Compound  Space group  System  lab value  Functional  Result
Li3SrPb2  P6/mmm, hexagonal  -  -  DFT-PBEsol  formation energy -0.34 eV/atom
Li2PtH4  P4_2/mnm, tetragonal  -  -  r2SCAN+rVV10  calculated least direct gap 2.97 eV
rhombohedral Sb2Te3  -  -  -  hybrid DFT (HSE06)  calculated least direct gap 0.48 eV
K2HfO3  Cmc2_1, orthorhombic  -  -  DFT (r2SCAN)  electronic permittivity 2.89
BaGeTe2  R-3m, rhombohedral  -  -  DFT (r2SCAN)  calculated band gap 1.67 eV
AgAu5  P4/mmm, tetragonal  -  -  isotropic Eliashberg theory in PBEsol  superconducting temperature by isotropic Eliashberg theory 0.0 K
Ba2Hg  I4/mmm, tetragonal  -  -  PBEsol with the coupling to phonons  Sommerfeld coefficient γ 11.75 mJ/(mol K²)
SrMg2Pt2  I4/mmm, tetragonal  -  -  DFT (r2SCAN)  share of sunlight that a flat surface absorbs 42 %; plasmonic quality −ε1/ε2 at 633 nm 0.00; reflectance at 633 nm 46 %; transmittance of daylight through a film 10 nm thick 30 %; contrast of the reflectance between polarisations at 633 nm 9 points; mean ε2 of the transitions between bands from 800 to 2500 nm 18.3
Ru3Al2  I4/mmm, tetragonal  -  -  DFT (r2SCAN)  density 8.90 g/cm³; energy above competing phases 39 meV/atom; cohesive energy 5.75 eV/atom; states at Fermi level 0.56 per eV per atom
Na2SrHgAs2  Pmc21  -  -  DFT (r2SCAN)  formation energy -0.76 eV/atom
AuF  P6_3/mmc, hexagonal  -  -  DFT (r2SCAN)  density 12.91 g/cm³; states at Fermi level 0.52 per eV per atom
Rb2LiAlF6  Fm-3m  -  -  the Bethe-Salpeter equation for an X-ray absorption spectrum (on r2SCAN's bands)  cross-section at the first peak of the Li K edge by the Bethe-Salpeter equation 30 Mb
K5Br7  C2/m  -  -  r2SCAN+rVV10  density 2.90 g/cm³; energy above competing phases 47 meV/atom; cohesive energy 2.87 eV/atom
AgICl2  C2/m, monoclinic  -  -  r2SCAN+D4  magnetic moment 0.00 μB/atom
BaCd2  Fd-3m, cubic  -  -  r2SCAN+rVV10  magnetic moment 0.00 μB/atom
AgGaTeSe  Cc, monoclinic  -  -  r2SCAN+rVV10  hole mass in the heaviest direction 0.78 mₑ; holes' distance to the next band at their edge 0.27 eV; electrons' least distance to the next band, among the states near their edge 1.47 eV; holes' least distance to the next band, among the states near their edge 0.20 eV; distance from the electrons' edge to the other spin's 0.00 eV; distance from the holes' edge to the other spin's 0.00 eV
PdPtBi2  P-3m1, trigonal  -  -  DFT (r2SCAN)  magnetic moment 0.00 μB/atom
YGaSeO6  P312, trigonal  -  -  hybrid DFT (HSE06)  calculated least direct gap 4.92 eV
LiPdZnIn  F-43m, cubic  -  -  DFT (r2SCAN)  resistivity at 300 K of a square wire 8 nm wide in r2SCAN 17.3 μΩ cm
YHCl  R-3m  -  -  r2SCAN+rVV10  magnetic moment 0.00 μB/atom
KI2O5F  Cm  -  -  r2SCAN+rVV10  formation energy -0.88 eV/atom
KAg3O2  Ibam  -  -  DFT (r2SCAN)  density 6.03 g/cm³; cohesive energy 3.03 eV/atom
Cd4N2Te  R3, rhombohedral  -  -  DFT (r2SCAN)  volume 28.4 Å³/atom
ScCl3  P6_3/mcm, hexagonal  start: r²SCAN  -  GW (G0W0 from r2SCAN)  calculated band gap 5.90 eV
Ca2Sb  I4/mmm  -  -  optB86b-vdW  calculated band gap 0.00 eV
Ba2CdWO6  R3, rhombohedral  -  -  hybrid DFT (HSE06)  formation energy -2.29 eV/atom
Sr2Mn2SbAsF2  P4mm, tetragonal  -  -  DFT (r2SCAN)  calculated band gap 0.79 eV
YbNiZnSi2  I-4m2, tetragonal  -  -  DFT (r2SCAN)  volume 15.6 Å³/atom
CaPd2Ge2  I4/mmm  -  band gap = 0 eV (a metal, no gap)  DFT-PBEsol  calculated band gap 0.00 eV
YSc3(BO3)4  R32  -  -  G0W0 with spin-orbit coupling  calculated band gap 7.88 eV
TaNb3B4O16  P-4m2, tetragonal  -  -  hybrid DFT (HSE06)  calculated band gap with spin-orbit coupling 4.39 eV
ScGa3Al2  P-3m1, trigonal  -  -  r2SCAN, for the best-conducting or the mean polarisation  energy of the lowest plasmon for the best-conducting or the mean polarisation 15.13 eV